Within DFT-PBEsol, BaAgBiSe3 (P21/m) is found to have a mean atomic volume of 28.0 Å^3/atom.
NiO (I4/mmm) was studied in vdW-DF, where its mean atomic volume equals 9.9 Å^3/atom. Experimentally, NiO (Fm-3m) has a volume of 9.08 Å³/atom (diffraction).
Within DFT-PBEsol, Pd4CuSn (C2/m) is found to have a mean atomic volume of 14.9 Å^3/atom.
Within AM05, AlGaLi2SeTe3 (P1) is found to have a mean atomic volume of 28.3 Å^3/atom.
Within r2SCAN+D3(BJ)-ATM, La4PSSe2 (I4/mmm) is found to have a mean atomic volume of 27.3 Å^3/atom.
Ga2Ni12TaW (I4/mmm) was studied in SevenNet-0 (machine-learned potential), where its mean atomic volume equals 11.8 Å^3/atom.
Al8Pt3Ru5 (Pm-3m) was studied in PET-OMat-S (machine-learned potential), where its mean atomic volume equals 13.7 Å^3/atom.
La2Bi2O4I3Br (I4mm) was studied in PBEsol+D3(BJ) (remark: doubtful: it relaxed to a cell whose proportions differ from the given one's by over 8%), where its mean atomic volume equals 22.5 Å^3/atom.
Within PET-OMAD-S (machine-learned potential), Mo3Ta (Fm-3m) is found to have a mean atomic volume of 15.8 Å^3/atom.
Within TM, CaMg3 (P63/mmc) is found to have a mean atomic volume of 26.0 Å^3/atom.
Ga2In2SSe2Te (Pm) was studied in PET-OMAD-S+D3(BJ) (machine-learned potential), where its mean atomic volume equals 25.8 Å^3/atom.
Within DFT-PBEsol, magnesium boronitride (P63/m) is found to have a mean atomic volume of 10.1 Å^3/atom. In the lab, Mg3BN3 (P63/mmc) shows a volume of 12.46 Å³/atom (diffraction).
Within DFT (r2SCAN), LaScPd5PtSi (Cm) is found to have a mean atomic volume of 17.6 Å^3/atom.
Within DFT-PBEsol, GaIn3Rh4Zr4 (Imm2) is found to have a mean atomic volume of 17.8 Å^3/atom.
Within PET-MAD-S 1.6 (machine-learned potential), Ba4Br2C2ClIN4 (P1) is found to have a mean atomic volume of 27.2 Å^3/atom.
CuInSn (R-3m) was studied in PET-OMat-S (machine-learned potential), where its mean atomic volume equals 22.2 Å^3/atom.
Cl5O2U2 (Cmmm) was studied in rMS-RPBEl, where its mean atomic volume equals 27.3 Å^3/atom.
antifluorite diberyllium carbide was studied in hybrid DFT (HSE06), where its mean atomic volume equals 6.7 Å^3/atom. When it is measured, the volume is 6.77 Å³/atom (diffraction).
Within DFT (r2SCAN), Ca2GeP2 (Cmc21) is found to have a mean atomic volume of 22.5 Å^3/atom.
BaCaGa2Pt2 (C2/m) was studied in MACE-MPA-0 (machine-learned potential), where its mean atomic volume equals 24.3 Å^3/atom.
Hf4TaMo3Nb4 (I4mm) was studied in PET-OMat-S (machine-learned potential), where its mean atomic volume equals 18.9 Å^3/atom.
Within PET-OMat-S (machine-learned potential), Au4InSb3 (Cmmm) is found to have a mean atomic volume of 23.8 Å^3/atom.
Within DFT (r2SCAN), Hf2ZrN (C2/m) is found to have a mean atomic volume of 17.6 Å^3/atom.
Pb3Se12SrZr4 (Pm) was studied in DFT (r2SCAN), where its mean atomic volume equals 27.4 Å^3/atom.